First-principles data

DFT (PBE) gives N substituting for O in normal spinel Zn2SnO4 (Fd-3m) (12.5% N) a lattice constant a of 8.766 angstrom, an average distance from the dopant site to its 4 nearest neighbors of 2.057 angstrom and an atomic volume change ΔΩ/Ω0 of 0.314 %.
DFT (PBEsol) gives Ge1 Si5 (Pm, #6) a lattice constant a of 6.706 angstrom, a lattice constant b of 3.876 angstrom, a lattice parameter c of 9.485 angstrom and an angle between the a and c axes of the conventional cell of 90.03 °.
DFT (PBEsol) predicts that a sheet of In1 Sb3 Se3 Te3 has a lattice constant a of 4.123 angstrom, a lattice constant b of 7.081 angstrom and a vertical height h between the lowest and highest atoms of 7.245 angstrom.
rVV10 gives S1 Se1 Zr1 (P1, #1) a lattice constant a of 6.516 angstrom, a lattice constant b of 7.110 angstrom and a lattice parameter c of 7.111 angstrom.
rVV10 gives Pb1 Se2 Sn1 Te1 (R3m, #160) a lattice constant a of 4.236 angstrom and a lattice parameter c of 29.12 angstrom.
DFT (r2SCAN) predicts that Sc incorporated on the Zr sublattice (Sc_Zr) in zirconium carbosulfide MAX phase (substituted fraction x = 1/16) has a lattice constant a of 3.426 angstrom, a lattice parameter c of 12.19 angstrom, an average distance from the dopant site to its 3 nearest neighbors of 2.342 angstrom and an atomic volume change ΔΩ/Ω0 of -0.107 %.
When RhTe2 (Pa-3) is measured, a = 6.441 Å (pyrite, low-temperature form). DFT (r2SCAN) predicts that rhodium ditelluride (RhTe2) (Pa-3, #205) has a lattice constant a of 6.500 angstrom.
DFT (PBE) gives Al1 Ni6 Ti1 (P4/mmm, #123) a lattice constant a of 3.599 angstrom and a lattice parameter c of 7.113 angstrom.
DFT (PBEsol) gives In substituting for Zn (site 1 of 4) in MgBeZn4Se6 (P3m1) (1 in 12) a lattice constant a of 3.978 angstrom, a lattice parameter c of 19.77 angstrom, an average distance from the dopant site to its 4 nearest neighbors of 2.711 angstrom and an atomic volume change ΔΩ/Ω0 of 2.288 %.
rev-vdW-DF2 gives Ge2 Sb1 Sc1 Se5 (P3m1, #156) a lattice constant a of 3.961 angstrom and a lattice parameter c of 15.98 angstrom.
DFT (PBE) gives Zn incorporated on the Ga sublattice (Zn_Ga) in Al1 Ga1 N1 P1 (Pmm2, #25) (substituted fraction x = 1/8) a lattice constant a of 3.434 angstrom, a lattice constant b of 3.578 angstrom, a lattice parameter c of 5.038 angstrom, an average distance from the dopant site to its 4 nearest neighbors of 2.240 angstrom and an atomic volume change ΔΩ/Ω0 of -0.206 %.
Experiment gives InSe (P-6m2) a = 4.005, c = 16.64 Å (X-ray diffraction). PBE+D3(BJ) predicts that ε-indium monoselenide has a lattice constant a of 4.036 angstrom and a lattice parameter c of 16.63 angstrom.
DFT (PBEsol) gives Se substituting for Cl in CsHClF (Ima2) (1 in 8) a lattice constant a of 8.444 angstrom, a lattice constant b of 7.116 angstrom, a lattice parameter c of 6.473 angstrom, a ⟨dNN⟩ at the dopant site of 1.880 angstrom and an atomic volume change ΔΩ/Ω0 of 0.033 %.
DFT (PBEsol) predicts that Co1 Fe3 Ni1 Pd1 (Amm2, #38) has a lattice constant a of 3.565 angstrom, a lattice constant b of 3.639 angstrom, a lattice parameter c of 10.75 angstrom, a crystal density of 9.325 g/cc, a mean nearest-neighbor separation of 2.484 angstrom and a minimum interatomic distance of 2.443 angstrom.
rev-vdW-DF2 gives Br incorporated on the S sublattice (Br_S) (site 2 of 3) in S6 Ti2 Zr1 (P-3m1, #164) (4.17% Br-doped) a lattice constant a of 3.481 angstrom, a lattice parameter c of 17.28 angstrom, an average distance from the dopant site to its 3 nearest neighbors of 2.750 angstrom and an atomic volume change ΔΩ/Ω0 of 0.773 %.
DFT (PBE) gives N incorporated on the C sublattice (N_C) in titanium carbide (TiC) (P6_3/mmc, #194) (substituted fraction x = 1/16) a lattice constant a of 3.606 angstrom, a lattice parameter c of 4.282 angstrom, an average distance from the dopant site to its 5 nearest neighbors of 2.096 angstrom and an atomic volume change ΔΩ/Ω0 of -0.580 %.